NiRuGeSi (Pm) by SevenNet-0 (machine-learned potential) → bulk modulus B_0 140 GPa
NbZrF6 (Fm-3m) by DFT-PBEsol → bulk modulus B_0 102 GPa
ordered W0.5Mo0.5O3 (P4/mmm) by PET-OMat-S (machine-learned potential) → bulk modulus B_0 206 GPa
SnSiO4 (Cmmm) by DFT-PBEsol → bulk modulus B_0 242 GPa
zinc(II) oxide (ZnO) (P42/mnm) by DFT-PBEsol → bulk modulus B_0 134 GPa [experiment: ZnO (hexagonal, P63mc): bulk modulus = 143 GPa (293 K, polycrystal average from single-crystal data)]
NbWGeSi3 (Amm2) by PET-OMAD-S (machine-learned potential) → bulk modulus B_0 181 GPa
ordered Hg0.5Zn0.5S (P3m1) by SevenNet-0 (machine-learned potential) → bulk modulus B_0 55 GPa
AlPtCo (F-43m) by SevenNet-0 (machine-learned potential) → bulk modulus B_0 131 GPa
Fe5CuSe6 (R-3) by MACE-MPA-0 (machine-learned potential) → bulk modulus B_0 55 GPa
Sn2Co3Mn3 (P4mm) by SevenNet-l3i5 (machine-learned potential) (remark: not the ground state) → bulk modulus B_0 36 GPa
Al3Mg2La (P6/mmm) by MACE-MPA-0 (machine-learned potential) → bulk modulus B_0 57 GPa
Pb2RbAsBr2 (P-6m2) by rev-vdW-DF2 → bulk modulus B_0 28 GPa
HfSiC2 (P3m1) by DFT-PBEsol → bulk modulus B_0 175 GPa
ordered IrPtGe0.5Si0.5 (P3m1) by PET-OMat-S (machine-learned potential) → bulk modulus B_0 187 GPa
Hg2CdS3 (P3m1) by Stillinger-Weber (force field) → bulk modulus B_0 66 GPa
In2PdSi2 (P-3m1) by PET-OMAD-S (machine-learned potential) → bulk modulus B_0 68 GPa
AlIn2Sc3N6 (Cm) by SevenNet-l3i5+D3(BJ) (machine-learned potential) → bulk modulus B_0 201 GPa
purple plague (AuAl2) (Fm-3m) by DFT-r2SCAN → bulk modulus B_0 119 GPa
diamond (carbon) by non-SCC DFTB (tight binding) → bulk modulus B_0 485 GPa [experiment: bulk modulus = 443 GPa (diamond, 298 K)]
NaCl-type indium monoselenide by DFT-PBEsol → bulk modulus B_0 60 GPa [experiment: bulk modulus = 51.2 GPa (rock-salt, high-pressure phase, extrapolated to zero pressure, powder XRD)]
nickel(II) bromide (NiBr2) (R-3m) by rev-vdW-DF2 → bulk modulus B_0 27 GPa [experiment: bulk modulus = 26.8 GPa]
AlGa2As3 (Cm) by PET-OMat-S (machine-learned potential) → bulk modulus B_0 62 GPa
In3PAs2 (I-4m2) by DFT (LDA) → bulk modulus B_0 63 GPa
antimony sulfide (Sb2S3) (R-3m) by PBE+D3(BJ) → bulk modulus B_0 39 GPa [experiment: Sb2S3 (Pnma): bulk modulus = 26.9 GPa (pressure-volume equation of state)]
PbTiBa2O6 (P4/mmm) by SevenNet-0 (machine-learned potential) → bulk modulus B_0 118 GPa
magnesium metagermanate (MgGeO3) (R32) by rigid-ion Morse (force field) → bulk modulus B_0 197 GPa [experiment: MgGeO3 (ilmenite, R-3): bulk modulus = 187 GPa (cubic-anvil XRD)]
tetragonal PTO by DFT-PBEsol → bulk modulus B_0 81 GPa [experiment: bulk modulus = 85.7 GPa (tetragonal perovskite, X-ray diffraction)]
CaZnO2 (P-6m2) by DFT-PBE → bulk modulus B_0 100 GPa
ordered Sc0.6In0.4N (I4/mmm) by MACE-MPA-0 (machine-learned potential) → bulk modulus B_0 170 GPa
ordered Sc0.375In0.25Al0.375N (Cm), ordered Cm structure with 67% unlike-atom pairs by PET-OMAD-S+D3(BJ) (machine-learned potential) → bulk modulus B_0 180 GPa
AlGa4InAs6 (P3m1) by MACE-MPA-0 (machine-learned potential) → bulk modulus B_0 61 GPa
chalcopyrite MgSiP2 (I-42d) by DFT-PBEsol → bulk modulus B_0 76 GPa